Compound  Symmetry  Case  Method  Remark  Result  observed
Zn<sub>3</sub>Ti<sub>2</sub>Ge<sub>3</sub>  C2/m, monoclinic  substitutional Ga impurity at the Zn site (next to 6 Ge, 4 Ti and 2 Zn), substituted fraction x = 1/9  DFT (LDA)  doubtful: it includes the strain energy of another functional's geometry  substitution energy E<sub>sub</sub> -0.3 eV  -
YScInN3  -  (010) film, about 7 Å thick (on the ordered crystal's own axes), with Ga for the outermost Y  DFT-HSE06  -  electron affinity 3.9 eV  -
V<sub>2</sub>Cl(001)  C222, orthorhombic  17.2 Å thick film  r²SCAN+rVV10  -  average DOS within approximately ±0.2 eV of the Fermi level 1.311 states/eV per atom  -
ZrSiC<sub>2</sub>  Pmc2<sub>1</sub>, orthorhombic  -  PET-MAD-S 1.6 (machine-learned potential)  -  V/N 13 Å³/atom  -
2H ε-GaSe  -  free-standing 2D crystal, 1L nanosheet  DFT (LDA)  -  E<sub>vac</sub> − E<sub>VBM</sub> 6.1 eV  GaSe (P-6m2): ionisation energy 5.4 eV (ultraviolet photoemission in ultrahigh vacuum)
theta-Al<sub>2</sub>O<sub>3</sub>(100)  -  11.4 Å thick film  SevenNet-0 (machine-learned potential)  -  specific surface energy 0.6 J/m²  Al2O3 (phase not stated): mean surface energy 0.905 J/m² (face)
cubic BaTiO<sub>3</sub>  -  -  PET-MAD-S 1.6 (machine-learned potential)  -  V/N 13 Å³/atom  volume 12.89 Å³/atom (diffraction)
Cd<sub>4</sub>SeS<sub>3</sub>  P-43m, cubic  -  PBE+D3  -  V/N 26 Å³/atom  -
PbRuO<sub>4</sub>(100)  P-42<sub>1</sub>m, tetragonal  9.5 Å thick film  DFT (LDA)  -  E<sub>vac</sub> − E<sub>F</sub> 5.7 eV  -
TaNbAsP  Imm2, orthorhombic  -  DFT-PBEsol  -  unit-cell parameter a 3.360 Å; lattice parameter b 3.388 Å; unit-cell parameter c 11.46 Å; crystal density 9.665 g/cm3; avg. NN distance r<sub>NN</sub> 2.539 Å; shortest interatomic distance d<sub>min</sub> 2.510 Å  -
CoZrP<sub>2</sub>  P4/nmm, tetragonal  substitutional Hf impurity at the Zr site, 25% Hf doping  DFT-r2SCAN  -  average DOS within approximately ±0.4 eV of the Fermi level 0.577 states/eV per atom  -
ZrTiN<sub>2</sub>  P4/mmm, tetragonal  -  LDA (VWN)  -  average DOS within approximately ±0.2 eV of the Fermi level 0.405 states/eV per atom; mean Fermi velocity ⟨v<sub>F</sub>⟩ 7.481 10⁵ m/s  -
2H-SiC(11-20)  -  7.7-Å-thick slab passivated with hydrogen  HSE06@PBE  -  theoretical VBM–CBM gap 4.0 eV  bulk SiC (2H, P63mc): band gap 3.2 eV
PdPtGeSi(100)  Pmn2<sub>1</sub>, orthorhombic  5.4 Å thick film  rev-vdW-DF2  -  average DOS within approximately ±0.2 eV of the Fermi level 0.455 states/eV per atom  -
Sn<sub>2</sub>SSe<sub>3</sub>  Pm, monoclinic  free-standing 2D crystal, 2 layers thick  PBE+D3(BJ)  -  theoretical VBM–CBM gap 0.7 eV  -
YAlO3  -  (11-20) film, about 11 Å thick (on the ordered crystal's own axes), with Se for the outermost O  HSE06@PBE  -  electron affinity 3.8 eV  -
YScPt2Bi2  P-4m2  -  DFT (LDA)  -  energy relative to the composition-weighted average of YPtBi and ScPtBi in their F-43m forms 9.292 meV per atom  -
NbSSe  P-3m1, trigonal  free-standing 2D crystal, 1L nanosheet  optB88-vdW  -  average DOS within approximately ±0.2 eV of the Fermi level 0.930 states/eV per atom  -
K<sub>2</sub>Ag<sub>4</sub>Cl<sub>4</sub>IBr  Pm, monoclinic  -  DFT-PBEsol  -  electron band mass 0.43 mₑ  -
rutile VO<sub>2</sub>  P4<sub>2</sub>/mnm, tetragonal  -  DFT (LDA)  -  V/N 9 Å³/atom  volume 9.77 Å³/atom (diffraction)
CdZnTe<sub>2</sub>(110)  I-42d, tetragonal  8.9 Å thick film  DFT-PBEsol  -  theoretical minimum direct band gap 1.609 eV  -
AuAg  -  (11-20) film, about 7 Å thick, with Cu for the outermost Ag  DFT-PBE  -  E<sub>vac</sub> − E<sub>F</sub> 4.8 eV  -
K<sub>2</sub>AlInTe<sub>4</sub>  I-42m, tetragonal  -  PBE+D3(BJ)  -  K<sub>0</sub> 22 GPa  -
HfZrTiN<sub>3</sub>(010)  Imm2, orthorhombic  8.9 Å thick film  DFT-PBEsol  -  average DOS within approximately ±0.2 eV of the Fermi level 0.455 states/eV per atom  -